{"compound": "ordered PbS0.8Se0.2", "space_group": "I4/mmm, #139", "method": "PBEsol", "V/N [Å3/atom]": 26.3}
{"compound": "Na4Ag2BrCl5", "space_group": "Cmmm", "method": "PBEsol", "V/N [Å3/atom]": 21.8}
{"compound": "SrYSi4", "space_group": "I-4m2, #119", "method": "r²SCAN", "V/N [Å3/atom]": 21.1}
{"compound": "ordered In0.25Al0.75As", "space_group": "Pmm2, #25", "method": "PBEsol", "V/N [Å3/atom]": 24.0}
{"compound": "rhombohedral bismuth iron oxide", "space_group": "R3c, #161", "method": "PBEsol0", "V/N [Å3/atom]": 12.1, "experimental value": "volume = 12.40 Å³/atom (10 K, diffraction)"}
{"compound": "MgPtAgIn", "space_group": "F-43m", "method": "HSE06", "V/N [Å3/atom]": 17.6}
{"compound": "HfGe", "space_group": "Cmcm, #63", "method": "MACE-MPA-0 (machine-learned potential)", "V/N [Å3/atom]": 18.4}
{"compound": "Ga2AlB2P5", "space_group": "R3m, #160", "method": "LAK", "V/N [Å3/atom]": 17.2}
{"compound": "rocksalt barium monotelluride", "method": "r²SCAN", "V/N [Å3/atom]": 44.0, "experimental value": "volume = 42.62 Å³/atom (diffraction)"}
{"compound": "Pt3Se4S4", "space_group": "R3, #146", "method": "r²SCAN", "V/N [Å3/atom]": 19.9}
{"compound": "RbLiTeI6", "space_group": "P312, #149", "method": "r2SCAN+D3(BJ)", "V/N [Å3/atom]": 43.9}
{"compound": "W2IrNi", "space_group": "Pmm2, #25", "method": "MACE-MPA-0 (machine-learned potential)", "V/N [Å3/atom]": 14.3}
{"compound": "BaSrAuSb", "space_group": "F-43m, #216", "method": "TM", "V/N [Å3/atom]": 31.9}
{"compound": "ScIn2N3", "space_group": "P-3m1, #164", "method": "SevenNet-0 (machine-learned potential)", "V/N [Å3/atom]": 12.6}
{"compound": "MnCo2Al", "space_group": "Fm-3m", "method": "r2SCAN+rVV10", "V/N [Å3/atom]": 11.2}
{"compound": "Mo2O2IBr3", "space_group": "P1", "method": "rVV10", "remark": "doubtful: it relaxed to a cell whose proportions differ from the given one's by over 8%", "V/N [Å3/atom]": 23.6}
{"compound": "In3Ga2N4As", "space_group": "R3m, #160", "method": "PBEsol", "V/N [Å3/atom]": 15.9}
{"compound": "ordered MgSn0.5Ge0.5O3", "space_group": "R3, #146", "method": "TM", "remark": "doubtful: the cell isn't fully relaxed", "V/N [Å3/atom]": 10.5}
{"compound": "Nb2Pd", "space_group": "P4/nmm", "method": "WC", "V/N [Å3/atom]": 16.7}
{"compound": "ordered YCoSi0.5Ge0.5", "space_group": "Imma, #74", "method": "HSE12s", "V/N [Å3/atom]": 17.8}
{"compound": "chalcopyrite-type zinc tin antimonide", "method": "GAM", "V/N [Å3/atom]": 34.6}
{"compound": "BAl2P2As", "space_group": "I-4m2", "method": "PET-OMAD-S (machine-learned potential)", "V/N [Å3/atom]": 17.9}
{"compound": "Zr5Nb", "space_group": "C2/m, #12", "method": "LDA", "V/N [Å3/atom]": 20.6}
{"compound": "Cu2HgSnSeS2Te", "space_group": "Cm, #8", "method": "r²SCAN", "V/N [Å3/atom]": 24.3}